Calculated properties

crystal	symmetry	system	functional	remark	result	observed
C54 TiSi2	Fddd	-	rSCAN	-	density of electronic states g(E) within roughly 0.4 eV on either side of the Fermi level 0.339 states/eV per atom	-
CoZnSnO₄	Imma	neutral Sn on the Co site (Sn_Co), 28-site supercell, all Δμ = 0 relative to the elemental phases	r2SCAN meta-GGA	-	defect formation enthalpy ΔH_f 1.8 eV	-
V₁₀Mn	C2/m	(100) face, slab thickness = 13.7 Å	r2SCAN meta-GGA	-	mean nearest-neighbour distance 2.448 Å; extent of the slab's atomic coordinates along the surface normal 12.62 Å; shortest nearest-neighbor distance 2.305 Å	-
Sc6SiAs2Se3	C2/m	neutral Se vacancy (site 1 of 2), 36-atom cell	HSE06 hybrid DFT	-	density of electronic states g(E) within roughly 0.4 eV on either side of the Fermi level 0.284 states/eV per atom	-
TiTaNbRu3	P4mm	-	HSE03	-	calculated E_g 0.0 eV	-
Cr₃Se₄	P1̄	substitutional vanadium on the Cr site (site 1 of 2), substitution level 1/12	r2SCAN meta-GGA	-	substitution energy E_sub -0.7 eV	-
Ge₃N₄ (germanium nitride)	P31c	substitutional vanadium on the Ge site (site 2 of 2), substitution level 1/12	GGA-PBEsol	-	substitution energy E_sub -0.7 eV	-
Ga₆P₄SbAs	C222	neutral As on the P site (As_P) (site 2 of 2), 48-site supercell, all Δμ = 0 relative to the elemental phases	DFT-LDA	doubtful: it includes the strain energy of another functional's geometry	defect formation enthalpy ΔH_f 0.1 eV	-
WPd2	Immm	-	EAM (force field)	-	mean atomic volume 16 Å³/atom	-
Cd₂P₂O₇ (cadmium pyrophosphate)	P1̄	neutral vacant P site (Va_P) (site 1 of 2), 44-atom supercell	N12	-	net μ_spin per cell 1.002 μB; maximum atom-resolved spin moment 0.360 μB	-
LaAsP	P2₁/c	(001) face, slab thickness = 10.1 Å	HSE06 hybrid DFT	-	calculated minimum direct band gap 1.017 eV	-
CoCuAl₂	Cmme	-	PET-OMat-S (machine-learned potential)	-	mean atomic volume 13 Å³/atom	-
SnGeSi₄N₈	I4̄	-	HSE06 hybrid DFT	-	lattice constant a 6.635 Å; lattice constant c 6.740 Å	-
YZr₅N₆	C2/m	neutral interstitial H atom (Hᵢ), 36-atom supercell	r²SCAN+rVV10	-	density of electronic states g(E) within roughly 0.4 eV on either side of the Fermi level 0.292 states/eV per atom	-
NaLa₂TlSe₃S	Pm	-	r2SCAN meta-GGA	-	mean atomic volume 30 Å³/atom	-
CoPt2Ni4	C2/m	-	HSE06 hybrid DFT	doubtful: it includes the strain energy of another functional's geometry	E_f -0.3 eV/atom	-
MnPt6Ni5	P2/m	(001) surface, 19.4 Å film	HISS	-	calculated E_g 0.0 eV	-
Ba₄AsBr₅	Immm	(100) face, slab thickness = 9.7 Å	DFT-LDA	-	CBM depth below vacuum 1.8 eV	-
In₂Te₂S₃	C2/m	-	PET-MAD-S 1.6+D3(BJ) (machine-learned potential)	-	VRH shear modulus G 11.15 GPa; E_Hill 28.88 GPa; ω_max(Γ) of the simulation cell 301.6 1/cm; Poisson's ratio from the Hill-averaged bulk and shear moduli 0.295	-
ordered Ta₀.₁Nb₀.₉	P4/mmm	(101) face, slab thickness = 12.8 Å	r²SCAN+D3(BJ)	-	specific surface energy 3.0 J/m^2	-
ScZrSnC	P63mc	(11-20) surface, 5.0 Å film	r2SCAN meta-GGA	-	density of electronic states g(E) within roughly 0.2 eV on either side of the Fermi level 0.703 states/eV per atom	-
LaIr₂Al₂	P4/nmm	(100) face, slab thickness = 8.5 Å	r2SCAN meta-GGA	-	mean nearest-neighbour distance 2.583 Å; extent of the slab's atomic coordinates along the surface normal 6.806 Å; shortest nearest-neighbor distance 2.407 Å	-
Zr₂CoSi	Pmc2₁	(010) face, slab thickness = 15.9 Å	r2SCAN meta-GGA	-	specific surface energy 2.1 J/m^2	-
ScCoGa₃	Pm3̄m	-	HSE06 hybrid DFT	-	density of electronic states g(E) within roughly 0.4 eV on either side of the Fermi level 0.293 states/eV per atom	-
Ni₂AuIn₂	P3m1	-	HSE06 hybrid DFT	-	density of electronic states g(E) within roughly 0.4 eV on either side of the Fermi level 0.390 states/eV per atom	-
Ge14Sb2Se19	R3	far pair	rVV10	-	shortest Sb–Sb distance 4.955 Å	-
scheelite lutetium orthovanadate	-	substitutional Ti on the vanadium site (Ti_V), substitution level 1/4	WC	-	net μ_spin per cell 0.997 μB; maximum atom-resolved spin moment 0.139 μB	-
PtPd₃Au₂	P4/mmm	-	r2SCAN meta-GGA	-	mean atomic volume 16 Å³/atom	-
Ba₄GaGe₇	P6̄m2	-	MACE-MPA-0 (machine-learned potential)	-	B_0 40 GPa	-
Ta₁₆Cu₂Au₂Al₃Ga	I422	-	PET-MAD-S 1.6 (machine-learned potential)	-	polycrystalline shear wave velocity 2.617 km/s; Debye temperature derived from elastic moduli 337.6 K	-
Ca₂CoWO₆	Fm3̄m	-	GGA-PBEsol	doubtful: the cell isn't fully relaxed	mean atomic volume 12 Å³/atom	Ca2CoWO6 (P21/c): volume = 11.67 Å³/atom (diffraction)
GeS (germanium monosulfide)	P3m1	2D form, 2-layer	r²SCAN+rVV10	-	calculated E_g 1.8 eV	GeS (Pnma): band gap = 1.6 eV (nanostructure, 60 layers, absorption edge)